Computed values

- W<sub>2</sub>Si (P-31m, #162), (0001)-plane biaxial strain: +2%: MS2 calculated E<sub>g</sub> 0.00 eV
- VIr2 (Cmcm): r²SCAN calculated E<sub>g</sub> 0.00 eV
- CsZnCdBO3Cl2 (R3), at 1 GPa: WC calculated E<sub>g</sub> 3.20 eV
- Na<sub>2</sub>MnSiSe<sub>4</sub> (P-4, #81): optB88-vdW calculated E<sub>g</sub> 1.17 eV
- Pd3Ni3Ag2AuSn6 (R3), +1% biaxial strain in the (10-10) plane: HSEsol calculated E<sub>g</sub> 0.00 eV
- Al<sub>2</sub>B<sub>6</sub>N<sub>5</sub>P<sub>3</sub> (P3m1, #156), uniaxial strain ε = +2% along [1-100]: HSE calculated E<sub>g</sub> 0.88 eV
- Zr<sub>6</sub>Co<sub>4</sub>AgAu (I4/mmm, #139), uniaxial strain ε = +0.5% along [001]: r²SCAN calculated E<sub>g</sub> 0.00 eV
- Au<sub>3</sub>Ni<sub>4</sub>In<sub>2</sub> (C2/m, #12), (001)-plane biaxial strain: +2%: HSE calculated E<sub>g</sub> 0.00 eV
- YNiLi (Pmma, #51): HISS calculated E<sub>g</sub> 0.00 eV
- WHf3S4Se4 (R3m): HSE calculated E<sub>g</sub> 0.00 eV
- SrAuP (I-4m2, #119): HSE calculated E<sub>g</sub> 0.00 eV
- SnHg<sub>3</sub>Se<sub>4</sub> (I4/mmm, #139): HSE calculated E<sub>g</sub> 0.00 eV
- Mo<sub>4</sub>Cu<sub>3</sub> (Fmmm, #69), using the Mo<sub>4</sub>Ag<sub>3</sub> cell parameters: HSE calculated E<sub>g</sub> 0.00 eV
- C<sub>4</sub>H<sub>11</sub>NO<sub>2</sub>Se (Pmn2<sub>1</sub>, #31), using the C<sub>4</sub>H<sub>11</sub>NO<sub>2</sub>S cell parameters: rVV10 calculated E<sub>g</sub> 3.22 eV
- Li2BaSiO4 (I-42m): evGW@r2SCAN calculated E<sub>g</sub> 7.83 eV
- YSc<sub>6</sub>InN<sub>8</sub> (C2/m, #12), +3% biaxial (001) strain at constant perpendicular cell length: r²SCAN calculated E<sub>g</sub> 0.82 eV
- NdMgPO (R-3m, #166), +1.6% biaxial (11-20) strain at constant perpendicular cell length: GGA-PBEsol (remark: doubtful: the gap is so narrow that the bands may be crossed or inverted) calculated E<sub>g</sub> 0.09 eV
- SnGe<sub>6</sub>Se<sub>3</sub>Te<sub>4</sub> (R3m, #160): HSE calculated E<sub>g</sub> 0.40 eV
- YSi<sub>2</sub> (P6/mmm, #191), uniaxial strain ε = -2% along [0001]: LDA calculated E<sub>g</sub> 0.00 eV [lab value: unstrained YSi2 (phase not stated): band gap = 0 eV (metallic, no gap)]
- chalcopyrite ZnSnP2 (I-42d), -1% biaxial strain in the (001) plane: HSE calculated E<sub>g</sub> 1.74 eV [lab value: ZnSnP2 (chalcopyrite, I-42d): band gap = 1.45 eV (300 K, direct, undoped)]
- C<sub>5</sub>H<sub>5</sub>N<sub>3</sub>O (P-1, #2): rVV10 calculated E<sub>g</sub> 2.14 eV
- C<sub>26</sub>H<sub>18</sub>N<sub>4</sub>Ni (Cmc2<sub>1</sub>, #36), P = 4 GPa: HSE calculated E<sub>g</sub> 1.99 eV
- B2 CuZr: TPSS calculated E<sub>g</sub> 0.00 eV
- SrNiPtSn2 (P4/nmm): PBEsol+DMFT calculated E<sub>g</sub> 0.00 eV
- Ba<sub>3</sub>In<sub>2</sub>O<sub>6</sub> (I4/mmm, #139), (001)-plane biaxial strain: -0.8%: SCAN calculated E<sub>g</sub> 1.32 eV [lab value: unstrained Ba3In2O6 (tetragonal, I4/mmm): band gap = 2.8 eV (powder)]
- AuCuSO (R3m), on the lattice of LaCuSO: EV93 calculated E<sub>g</sub> 0.00 eV
- Rb2Au2SeS5 (C2), on the lattice of K2Au2SeS5: BLYP calculated E<sub>g</sub> 1.50 eV
- RbAgSiBr<sub>6</sub> (P312, #149): HSE calculated E<sub>g</sub> 2.89 eV
- MoRu<sub>4</sub>Cu (I422, #97): GGA-PBEsol calculated E<sub>g</sub> 0.00 eV
- SnGe<sub>3</sub>Se<sub>2</sub>Te<sub>2</sub> (Pm, #6), strained +2.25% in shear between [010] and [001]: LDA calculated E<sub>g</sub> 0.00 eV
- ZnV<sub>2</sub>O<sub>6</sub> (C2, #5): HSE (remark: doubtful: the cell's symmetry or starting geometry may have kept it from a lower structure) calculated E<sub>g</sub> 4.09 eV [lab value: optical gap = 2.09 eV (from a Tauc plot for an indirect gap, at an unstated temperature, by diffuse reflectance, on a powder)]
- Au<sub>2</sub>Cu (Cmcm, #63), +2% biaxial (001) strain at constant perpendicular cell length: GGA-PBEsol calculated E<sub>g</sub> 0.00 eV